Calculated properties

With PBE+D3(BJ), we obtain for ordered ZnSe$_{0.5}$Te$_{0.5}$ (space group P3m1) an atomic volume of 26.1 A^3/atom. Calculations on Pb4SSeTe2 (space group Pmm2) (-0.8% biaxial strain in the (010) plane) with GFN1-xTB (tight binding) yield an atomic volume of 26.9 A^3/atom. Calculations on TiWO$_4$ (space group Cmmm) (uniaxial [001] strain of +0.5%) with MACE-MPA-0 (machine-learned potential) (remark: doubtful: it relaxed to a cell whose proportions differ from the given one's by over 8%) yield an atomic volume of 11.6 A^3/atom. Calculations on Ta2VC3 (space group C2/m) (Immm order) with DFT (r2SCAN) yield an atomic volume of 10.5 A^3/atom. Calculations on half-Heusler NiScSb (space group F$\bar{4}$3m) with DFT (PBEsol) yield an atomic volume of 18.3 A^3/atom. With DFT-LDA, we obtain for Ge$_2$CSe$_6$ (space group C222) (1.5 GPa) an atomic volume of 28.5 A^3/atom. With rigid-ion Morse (force field), we obtain for ringwoodite (magnesium orthosilicate) an atomic volume of 9.7 A^3/atom. Measurements on it find a volume of 9.36 Å³/atom (diffraction). With optB88-vdW, we obtain for AlAg$_2$Li (space group Fm$\bar{3}$m) an atomic volume of 15.8 A^3/atom. As measured, it has a volume of 15.74 Å³/atom (diffraction). With PET-MAD-S 1.6 (machine-learned potential), we obtain for ordered Mg$_{0.5}$Zn$_{0.5}$Se (space group P$\bar{4}$m2) an atomic volume of 24.5 A^3/atom. Calculations on Sn$_3$HfS$_8$ (space group P$\bar{3}$m1) with CHGNet 0.3.0+D3(BJ) (machine-learned potential) yield an atomic volume of 22.0 A^3/atom. With SevenNet-0 (machine-learned potential), we obtain for cubic cobalt monogermanide (5 GPa) an atomic volume of 12.2 A^3/atom. Calculations on L12 Pt$_3$Ti (space group Pm$\bar{3}$m) with DFT (PBE) yield an atomic volume of 15.4 A^3/atom. In experiments on it, the volume is 14.80 Å³/atom (diffraction). With DFT (PBE), we obtain for CdBa$_4$O$_5$ (space group I4/mmm) an atomic volume of 20.8 A^3/atom. With DFT (PBE), we obtain for zincblende cadmium(II) sulfide an atomic volume of 26.0 A^3/atom. Measurements on it find a volume of 24.81 Å³/atom (diffraction). With PBE+D3(BJ), we obtain for ordered In$_{0.5}$Al$_{0.5}$Bi (space group P3m1) an atomic volume of 35.2 A^3/atom. Calculations on GaCuAg (space group I4mm) with DFT (PBE) yield an atomic volume of 15.4 A^3/atom. With PET-OMat-S (machine-learned potential), we obtain for SnCu$_2$Ni (space group Pmmn) an atomic volume of 13.8 A^3/atom. Experimentally, SnCu2Ni (Fm-3m) has a volume of 13.26 Å³/atom (diffraction). Calculations on NiIrRuSi$_6$ (space group I4mm) (4.5 GPa) with DFT (r2SCAN) yield an atomic volume of 14.0 A^3/atom. Calculations on tungsten carbide (space group P6$_3$mc) with RPBE yield an atomic volume of 12.8 A^3/atom. As measured, WC (P-6m2) has a volume of 10.38 Å³/atom (diffraction). Calculations on TaBaO$_3$ (space group Pm$\bar{3}$m) (biaxial ε$_∥$ = +3%, (111) plane) with DFT (PBE) yield an atomic volume of 14.4 A^3/atom. With DFT (PBE), we obtain for Sn6SSe5 (space group C2/m) an atomic volume of 27.3 A^3/atom. Calculations on HgCsAs$_3$O$_6$ (space group R3) (biaxial ε$_∥$ = -1%, (0001) plane) with PET-OMat-S (machine-learned potential) yield an atomic volume of 21.3 A^3/atom. With DFT (PBEsol), we obtain for Si8C5Ge3 (space group Cm) an atomic volume of 13.6 A^3/atom. Calculations on ordered Ba$_{0.5}$Ca$_{0.5}$TiO$_3$ (space group P4/mmm) with MACE-MPA-0+D3(BJ) (machine-learned potential) yield an atomic volume of 12.2 A^3/atom. With DFT (PBEsol), we obtain for Sn3Ge3Si2 (space group P3m1) (-0.5% biaxial strain in the (11-20) plane) an atomic volume of 26.0 A^3/atom. Calculations on NbScP$_2$Cl$_2$ (space group Pm) with PBE+D3(BJ) yield an atomic volume of 18.1 A^3/atom. Calculations on ordered In$_{0.375}$Al$_{0.625}$N (space group P3m1) (uniaxial [0001] strain of +3%) with DFT (PBEsol) yield an atomic volume of 12.5 A^3/atom. Calculations on RuHfC (space group P$\bar{6}$2m) with PET-MAD-S 1.6 (machine-learned potential) yield an atomic volume of 12.4 A^3/atom. Calculations on kesterite copper magnesium tin sulfide with PET-MAD-S 1.6 (machine-learned potential) yield an atomic volume of 20.6 A^3/atom. With optB88-vdW, we obtain for As2Te2ClI (space group P3m1) an atomic volume of 30.6 A^3/atom. With DFT (PBEsol), we obtain for Pb$_4$C$_3$Ge (space group Amm2) an atomic volume of 21.4 A^3/atom. Calculations on CrCoBeO$_4$ (space group Pnma) with PBE+U yield an atomic volume of 8.9 A^3/atom.